[DFT-r2SCAN] CaBSbO5 [P3121] (remark: doubtful): hole effective mass (harmonic mean over directions) = 1.738 m_0
[rVV10] bromoform (CHBr3) [No. 173], 1.5 GPa: min. optical phonon freq. at Γ (imag. as negative) = 47.08 1/cm
[LAK] BiI6InRb2 [No. 225]: median optical excitation energy = 2.499 eV
[evGW@r2SCAN] GeSSeSn [No. 6]: theoretical Eg (direct) = 1.090 eV
[HSEsol] PF3 [Ama2]: theoretical energy gap = 7.2 eV
[DFT-HSE06] As3Ga5NSb [No. 160] (remark: doubtful: it includes the strain energy of another functional's geometry): formation energy from the elements = -0.2 eV per atom
[PBEsol+DMFT] Co4N [Pm-3m], -1% uniaxial strain along [001]: long-time d-shell moment in the paramagnet (maximum over sites) = 1.698 μB, maximum equal-time d-shell moment = 1.904 μB
[BEEF-vdW] N4Ti3V8Zr [No. 107] (remark: doubtful: it includes the strain energy of another functional's geometry): formation energy from the elements = -0.8 eV per atom
[DFT (LDA)] C8H20Cu2I2N4S4 [No. 2], 0.5 GPa: average electron effective mass = 8.65 m_0
[WC] Mn3Pt [No. 115], biaxial ε∥ = +4.5%, (100) plane: magnetic moment per atom = 0.0 μB/atom
[r2SCAN+D4] GaSTeTl [No. 156], biaxial ε∥ = +2%, (0001) plane: DOS near EF (about ±0.2 eV) = 0.069 states/eV per atom
[r2SCAN+rVV10] MoS2 [C2/m]: incompressibility = 55 GPa [experiment: MoS2 (P63/mmc): bulk modulus = 53.4 GPa (powder, energy-dispersive synchrotron XRD in a diamond anvil cell)]
[WC] Na2PbSe4Si [No. 121]: theoretical energy gap = 2.0 eV
[optB86b-vdW] Ce2HfO6 [No. 164] (remark: doubtful): average electron effective mass = 4.30 m_0
[HSE06+D3(BJ)] C8H4N2S2 [P21/c], at 2 GPa: theoretical energy gap = 3.6 eV
[SevenNet-0 (machine-learned potential)] BrCs2N3 [No. 127]: incompressibility = 11 GPa
[DFT-r2SCAN] Sb4SeTe5 [No. 44], 1.5 GPa: volume per atom = 30 Å³/atom
[WC] IrLa6O12 [No. 148]: maximum local spin moment = 1.376 μB
[DFT-r2SCAN] Fe3In4 [No. 12]: formation energy from the elements = 0.2 eV per atom
[HSE12s] BaCa3O4 [No. 65], 3 GPa: theoretical energy gap = 4.5 eV
[DFT-HSE06] rock-salt SnTe [Fm-3m], +0.5% uniaxial strain along [111]: theoretical energy gap = 0.3 eV [experiment: unstrained SnTe (Fm-3m): band gap = 0.3 eV (0 K)]
[DFT-PBEsol] Al2Co4CuRh [No. 65]: magnetic moment per atom = 0.2 μB/atom
[EAM (force field)] Co2Ni3Pt4 [No. 12]: incompressibility = 200 GPa
[TM] Ni7Zn [No. 225]: formation energy from the elements = -0.1 eV per atom
[optB88-vdW] Ag2HgBr2I2 [P1]: hole effective mass (harmonic mean over directions) = 0.538 m_0
[optB88-vdW+U] Mn2GeBr6 [C2/m]: magnetic moment per atom = 1.1 μB/atom
[DFT-r2SCAN] BaPd2S4 [No. 11], biaxial ε∥ = -0.8%, (001) plane: lattice parameter a = 6.696 angstrom, lattice parameter b = 6.762 angstrom, c-axis lattice parameter = 7.337 angstrom, ρ = 5.095 g/cm3, mean NN distance = 2.380 angstrom, minimum distance from Pd to its nearest neighbors = 2.326 angstrom
[r2SCAN+rVV10] BiCsGeI6 [No. 162] (remark: doubtful: it includes the strain energy of another functional's geometry): total-energy difference E − E(ordered P312) = 51.50 meV/atom
[DFT-HSE06] CdAl4As2P2S [Pm], +0.75% biaxial strain in the (001) plane: theoretical energy gap = 2.2 eV
[DFT-PBEsol] Ge5Si3 [No. 115]: volume per atom = 22 Å³/atom
[PET-OMAD-S (machine-learned potential)] Cs4MgCdSn2 [C2/m], C2/m order with 33% unlike pairs: formation energy from the elements = -0.2 eV per atom
[DFT-PBEsol] Co5Ga6V [No. 71]: DOS near EF (about ±0.4 eV) = 0.655 states/eV per atom, spin polarization near the Fermi level = 5.64 %, maximum local spin moment = 1.454 μB